DFT results

| formula | space group | case | method | remark | result | lab value |
|---|---|---|---|---|---|---|
| KNaS | P4/nmm | - | revPBE0 | - | computed minimum direct band gap 4.245 eV; G<sub>H</sub> 12.41 GPa; Young's modulus (Voigt–Reuss–Hill average) 31.31 GPa; polycrystalline Poisson's ratio ν (Hill average) 0.261; polycrystalline longitudinal sound velocity 4.635 km/s; v<sub>t</sub> (polycrystal) 2.636 km/s | - |
| SrGeCl | R-3m | - | HSE06 hybrid DFT | - | computed band-gap energy 0.3 eV | - |
| CrB-type WB | - | +2.4% strain applied along the [010] axis | DFT (PBEsol) | - | mean atomic volume 10 Å³/atom | unstrained WB (I41/amd): volume = 10.27 Å³/atom (diffraction) |
| V<sub>4</sub>GaGe | P4/mmm | - | AM05 | - | computed band-gap energy 0.0 eV | - |
| MgZnY<sub>4</sub>O<sub>8</sub> | F-43m | - | MACE-MPA-0 (machine-learned potential) | - | mean atomic volume 15 Å³/atom | - |
| wurtzite MgTe | P6<sub>3</sub>mc | +1.5% equibiaxial strain in (0001), other strain components zero | PET-OMAD-S+D3(BJ) (machine-learned potential) | without LO-TO splitting | highest-frequency Γ mode without LO–TO splitting 260 cm^-1 | - |
| AgIn<sub>5</sub>S<sub>4</sub>Se<sub>4</sub> | P-42m | - | r2SCAN meta-GGA | - | mean atomic volume 28 Å³/atom | - |
| LaHf2Cd3In6 | C2/m | - | SOGGA | - | formation enthalpy -0.3 eV/atom | - |
| GaAs | P6<sub>3</sub>/mmc | - | DFT (PBEsol) | - | DOS within ~0.2 eV of E<sub>F</sub> 0.420 states/eV per atom; polarization-averaged intraband plasma energy 7.436 eV; ω<sub>p</sub> (basal plane) 7.423 eV; c-axis Drude plasma frequency 7.462 eV; directionally averaged resistivity–mean free path product 9.328 10⁻¹⁶ Ω m²; ab-plane ρ × λ 8.994 10⁻¹⁶ Ω m² | - |
| Pt<sub>2</sub>CoAl<sub>3</sub> | P4/mmm | -0.75% strain applied along the [110] axis | HISS | - | DOS within ~0.2 eV of E<sub>F</sub> 0.193 states/eV per atom | - |
| Hg<sub>2</sub>Cd<sub>3</sub>S<sub>4</sub>Se | R3m | lattice fixed to that of Hg<sub>2</sub>Zn<sub>3</sub>S<sub>4</sub>Se | PET-OMat-S (machine-learned potential) | without LO-TO splitting | highest-frequency Γ mode without LO–TO splitting 344 cm^-1 | - |
| Ba3Ta2O8 | R-3m | - | r2SCAN meta-GGA | - | highest zone-center phonon frequency of the computed cell 879.1 cm^-1 | - |
| SrGeSeO<sub>6</sub> | P312 | - | evGW0@r²SCAN | - | computed minimum direct band gap 6.084 eV | - |
| Ru3Zn2Ge | P2/m | - | r²SCAN+SOC | - | mean atomic volume 13 Å³/atom | - |
| ScInN<sub>2</sub> | P4/nmm | - | vdW-DF | doubtful: it includes the strain energy of another functional's geometry | formation enthalpy -0.9 eV/atom | - |
| LiZnNO4 | I-4 | - | DFT (PBEsol) | - | G<sub>H</sub> 33.03 GPa; Young's modulus (Voigt–Reuss–Hill average) 87.55 GPa; C11 135.4 GPa; C12 54.99 GPa; C13 68.04 GPa | - |
| CdZn<sub>3</sub>S<sub>3</sub>Te | P3m1 | at a pressure of 1 GPa | MACE-MPA-0 (machine-learned potential) | - | lowest zone-center optical phonon frequency (negative if imaginary) 32.88 cm^-1 | - |
| AlAu<sub>3</sub> | Pm-3m | - | PET-OMat-S (machine-learned potential) | - | lowest zone-center optical phonon frequency (negative if imaginary) 23.72 cm^-1 | - |
| Zn2HgBeMg2Te6 | C2, monoclinic | - | mBJ | - | CBM effective mass 0.23 m0 | - |
| CsMg4P3 | P4/mmm | - | rSCAN | - | formation enthalpy -0.8 eV/atom | - |
| Rb<sub>5</sub>NaS<sub>2</sub>Te | P4/mmm | - | DFT-LDA | - | mean atomic volume 46 Å³/atom | - |
| Cd<sub>2</sub>HgZnS<sub>4</sub> | P-4m2 | - | DFT (PBEsol) | - | C13 57.88 GPa; C33 81.78 GPa; C44 28.48 GPa; polycrystalline Poisson's ratio ν (Hill average) 0.362; polycrystalline longitudinal sound velocity 4.085 km/s; v<sub>t</sub> (polycrystal) 1.902 km/s | - |
| Ca<sub>2</sub>N<sub>2</sub>S | C2/c | +1.6% strain applied along the [010] axis | r2SCAN meta-GGA | - | mean atomic volume 18 Å³/atom | - |
| ScVO<sub>4</sub> | C2/m | - | r2SCAN meta-GGA | - | computed band-gap energy 2.7 eV | ScVO4 (I41/amd): optical gap = 3.49 eV (77 K, lowest band of the luminescence excitation spectrum) |